{"compound": "plutonium(III) iodide (PuI₃)", "system": "two-dimensional (2D) nanosheet", "method": "HSE12", "maximum site-projected spin moment [μ_B]": 5.017}
{"compound": "CsCoCl3", "space_group": "P63/mmc", "system": "+0.75% biaxial strain in the (0001) plane", "method": "r2SCAN", "maximum site-projected spin moment [μ_B]": 2.620, "E_strain [meV per atom]": 0.143, "average in-plane stress (tensile positive) [GPa]": 0.305, "lab value": "CsCoCl3 (P63/mmc): ordered moment 3.11 μB (for Co, extrapolated to 0 K, by neutron diffraction, on a single crystal)"}
{"compound": "MgV2P2O10", "space_group": "C2/m", "system": "+2% uniaxial strain along [010], other dimensions held", "method": "PBEsol", "maximum site-projected spin moment [μ_B]": 0.675, "E_strain [meV per atom]": 3.763, "σ (uniaxial, tension positive) [GPa]": 5.170}
{"compound": "MnPdSeS₃", "space_group": "No. 8", "system": "uniaxial ε_[010] = +1.6%, ε⊥ = 0", "method": "rSCAN", "maximum site-projected spin moment [μ_B]": 3.222}
{"compound": "Mg3MnO4", "space_group": "Cmmm", "system": "on the lattice of Mg3CuO4", "method": "AM05", "maximum site-projected spin moment [μ_B]": 4.371}
{"compound": "MgMn₂SSe₂", "space_group": "No. 44", "method": "SCAN+rVV10", "remark": "not the ground state", "maximum site-projected spin moment [μ_B]": 4.472}
{"compound": "MnTe", "space_group": "F-43m", "method": "HSE06", "maximum site-projected spin moment [μ_B]": 4.529, "lab value": "MnTe (P63/mmc): ordered moment 4.35 μB (single crystal, for Mn, single-crystal neutron diffraction at 90 K)"}
{"compound": "Ag₂CoSnS₄", "space_group": "No. 82", "system": "+1% biaxial strain parallel to (001), zero out-of-plane strain", "method": "r2SCAN", "maximum site-projected spin moment [μ_B]": 2.372, "E_strain [meV per atom]": 1.810, "average in-plane stress (tensile positive) [GPa]": 1.262}
{"compound": "CuZn₂P₂O₈", "space_group": "No. 2", "system": "-1.2% (100) biaxial strain", "method": "r2SCAN", "maximum site-projected spin moment [μ_B]": 0.681, "E_strain [meV per atom]": 1.854, "average in-plane stress (tensile positive) [GPa]": -1.929}
{"compound": "Ba3FeSb2O6", "space_group": "P-3m1", "method": "HSE03", "maximum site-projected spin moment [μ_B]": 3.633}
{"compound": "γ-Na₂UF₆", "method": "r²SCAN-L", "maximum site-projected spin moment [μ_B]": 1.994}
{"compound": "HfZrMoTiO₈", "space_group": "No. 16", "method": "HSE06", "maximum site-projected spin moment [μ_B]": 1.229}
{"compound": "beta-oxygen (O)", "system": "P = 1 GPa", "method": "LDA", "maximum site-projected spin moment [μ_B]": 0.625}
{"compound": "chromium diarsenide (CrAs₂)", "space_group": "No. 58", "system": "moments aligned in the same direction", "method": "vdW-DF-cx", "maximum site-projected spin moment [μ_B]": 1.991}
{"compound": "CrTaF6", "space_group": "I4/mmm", "method": "HSE06", "maximum site-projected spin moment [μ_B]": 3.737}
{"compound": "Ti₃Au₂In", "space_group": "No. 123", "system": "P = 4 GPa", "method": "HSE06", "remark": "doubtful", "maximum site-projected spin moment [μ_B]": 0.848}
{"compound": "clinopyroxene manganese metagermanate", "system": "FM", "method": "HSE06", "maximum site-projected spin moment [μ_B]": 4.599, "lab value": "MnGeO3 (C2/c): ordered moment 4.29 μB (for Mn, 4 K, neutron powder diffraction)"}
{"compound": "Ba₂MnGa₂O₆", "space_group": "No. 166", "system": "P = 5 GPa", "method": "PBEsol", "maximum site-projected spin moment [μ_B]": 2.786}
{"compound": "Dy₂S₂Te", "space_group": "No. 139", "method": "HSE06", "maximum site-projected spin moment [μ_B]": 4.930}
{"compound": "vanadyl dibromide (VOBr₂)", "space_group": "No. 71", "system": "FM", "method": "HSE06+D3(BJ)", "maximum site-projected spin moment [μ_B]": 1.106}
{"compound": "PbMnWO₆", "space_group": "No. 149", "system": "moments aligned in the same direction", "method": "LDA+U", "maximum site-projected spin moment [μ_B]": 2.670}
{"compound": "Mg₆RuS₆O₂", "space_group": "No. 139", "method": "HSE06", "remark": "doubtful: differences from other cells or methods may come from unequal k-meshes, smearings or other settings", "maximum site-projected spin moment [μ_B]": 1.335}
{"compound": "Cd₂Mn₂SeTe₃", "space_group": "No. 156", "system": "constrained to the Cd₂Zn₂SeTe₃ lattice", "method": "HSE06", "maximum site-projected spin moment [μ_B]": 4.529}
{"compound": "Ta₃VO₈", "space_group": "No. 121", "method": "HISS", "maximum site-projected spin moment [μ_B]": 1.825}